GGA-PBE gives cadmium indium selenide (CdIn2Se4) [I-42m, tetragonal] a unit-cell parameter a of 5.876 Å, a c-axis lattice parameter of 12.12 Å, a D_calc of 5.222 g/cm³ and a mean NN distance of 2.645 Å. In the lab, CdIn2Se4 (tetragonal pseudocubic, P-42m) shows a density of 5.54 g/cm³.
r²SCAN gives Ti4AlSi3 [Pm, monoclinic] a calculated bandgap energy of 0.00 eV.
HSE06@PBE predicts that InGaAl2O6 [R3] has a calculated Eg^dir of 5.163 eV.
r²SCAN predicts that diniobium carbide (Nb2C) [P-3m1, trigonal] (+1% (0001) biaxial strain) (remark: without LO-TO splitting) has a top zone-centre optical mode of 600 1/cm.
GGA-PBEsol gives In2Hf2O7 [C2/m, monoclinic] an average electron effective mass of 0.46 mₑ.
SevenNet-0 (machine-learned potential) predicts that Ru3Rh2Al5 [P4/mmm] (+2% biaxial strain in the (100) plane) has a strain-induced change in total energy of 7.745 meV atom⁻¹ and a direction-averaged in-plane stress σip (positive for tension) of 4.441 GPa.
SevenNet-l3i5 (machine-learned potential) predicts that ordered Ba0.5Ca1.5AlNbO6 [I4mm, tetragonal] has an E_f of -2.85 eV atom⁻¹.
optB88-vdW predicts that Mn2AsBr [P3m1] (on the lattice of Mn2PBr) has a magnetization M of 0.00 Bohr magnetons per atom.
LDA gives iron selenide (FeSe) [P6_3/mmc, hexagonal] (remark: doubtful: it includes the strain energy of another functional's geometry) an E − E(P4/nmm) of 169.2 meV atom⁻¹.
GGA-PBEsol gives h-magnesium oxide (remark: doubtful: it includes the strain energy of another functional's geometry) an energy relative to the rock-salt phase of 64.49 meV atom⁻¹.
rSCAN predicts that ordered In0.5Al0.5N [P3m1, trigonal] (-1% (0001) biaxial strain) has a calculated bandgap energy of 1.33 eV. When In0.5Al0.5N (alloy, wurtzite, P63mc) is measured, the optical gap is 2.56 eV (film, sputtered on sapphire, degenerate n-type 10^20-10^21 cm-3, Burstein-Moss shifted).
GGA-PBE gives CuMnO2 [P-1, triclinic] (-1.5% [001] uniaxial strain) a magnetization M of 0.00 Bohr magnetons per atom.
HSE06@PBE gives ordered In0.25Ga0.75N [P3m1, trigonal] (-0.8% [0001] uniaxial strain) a calculated Eg^dir of 1.499 eV. Measurements on In0.25Ga0.75N (alloy, wurtzite, P63mc) find a band gap of 2.71 eV (film, spectroscopic ellipsometry).
GGA-PBEsol predicts that yttrium tantalate (YTaO4) [P-4m2, tetragonal] (P = 6 GPa) has a volume strain εV of -2.917 %.
LDA predicts that CdZnSSe [P3m1] (-0.75% biaxial strain in the (0001) plane) has a unit-cell parameter a of 3.924 Å, a c-axis lattice parameter of 6.677 Å, a D_calc of 5.386 g/cm³, a mean NN distance of 2.397 Å, a shortest Zn–neighbor distance in the first coordination shell of 2.360 Å and a longest center-to-vertex distance in the Zn coordination polyhedron of 2.400 Å.
rev-vdW-DF2 predicts that ordered Sn0.5Ge0.5Se [Pmc2_1, orthorhombic] (+2% [100] uniaxial strain) has a strain-induced change in total energy of 1.446 meV atom⁻¹, a uniaxial stress (tension positive) of 0.922 GPa and a hole effective mass (harmonic mean over directions) of 0.390 mₑ.
GGA-PBEsol gives Li2PbZrSe4 [Pmm2, orthorhombic] a cell volume per atom of 22.9 Å³/atom.
PET-OMat-S (machine-learned potential) gives MgHf2O5 [Cmcm] (+1.5% uniaxial strain along [001]) a strain-induced change in total energy of 1.938 meV atom⁻¹ and a uniaxial stress (tension positive) of 3.051 GPa.
GGA-PBE gives Cs2LaYZn2Te6 [C2/m] (-1% uniaxial strain along [001]) a cell volume per atom of 38.8 Å³/atom.
PET-OMat-S (machine-learned potential) gives TiMo3CN3 [P3m1, trigonal] a cell volume per atom of 10.2 Å³/atom.
r²SCAN+D3(BJ) predicts that ordered MgSe0.8Te0.2 [Imm2, orthorhombic] has a calculated bandgap energy of 2.61 eV.
r²SCAN gives W2Pt [Fm-3m] (on the lattice of W2Ni) a lowest optical phonon frequency at Γ (imaginary shown as negative) of 195.8 1/cm.
Stillinger-Weber (force field) gives ordered Cd0.25Zn0.75Se0.75Te0.25 [Cm, monoclinic] (-3.6% [010] uniaxial strain) a cell volume per atom of 25.0 Å³/atom.
GGA-PBEsol gives IrAu [Pm-3m, cubic] a D_calc of 20.62 g/cm³, a mean NN distance of 2.730 Å, a unit-cell parameter a of 3.153 Å and an avg. NN distance at the Au site (8 neighbors) of 2.730 Å.
GGA-PBEsol gives rhombohedral GeSe [R3m] (+1% biaxial strain in the (0001) plane) (remark: without LO-TO splitting) a top zone-centre optical mode of 107 1/cm. Measurements on unstrained GeSe (gamma, hexagonal layered, P63mc) find a highest zone-centre phonon of 269 cm⁻¹ (Raman spectroscopy).
GGA-PBEsol gives Pt4AlTlP3I3 [P3m1, trigonal] (-4.5% [0001] uniaxial strain) an electronic density of states near the Fermi level (within about 0.4 eV) of 0.407 states/eV per atom, a strain-induced change in total energy of 5.191 meV atom⁻¹ and a uniaxial stress (tension positive) of -1.838 GPa.
vdW-DF-C09 predicts that HgCuAs [P4/nmm] has an electronic density of states near the Fermi level (within about 0.2 eV) of 0.335 states/eV per atom.
GGA-PBEsol predicts that a sheet of HfSnS3Se has an E_f of -0.91 eV atom⁻¹.
MACE-MPA-0 (machine-learned potential) gives Zr2Fe2AsI [R3m, rhombohedral] a single-crystal elastic constant C44 of 63.66 GPa.
GGA-PBEsol predicts that NiAs-type chromium antimonide ((0001)-layered antiferromagnetic order) has a ρ × λ parallel to the c axis of 40.41 10⁻¹⁶ Ω m² and an energy referenced to the state obtained from a ferromagnetic (FM) initial guess of -123.3 meV per Cr atom.
GGA-PBE predicts that GeSi9 [R3m] (+1% uniaxial strain along [1-100]) has a c-axis lattice parameter of 47.49 Å, a D_calc of 2.592 g/cm³, a mean NN distance of 2.372 Å, a shortest Ge–neighbor distance in the first coordination shell of 2.397 Å, a longest center-to-vertex distance in the Ge coordination polyhedron of 2.424 Å and an average transverse strain of -0.195 %.
GGA-PBE predicts that CdMnTe2 [P3m1, trigonal] (remark: not the ground state) has an E_f of -0.25 eV atom⁻¹.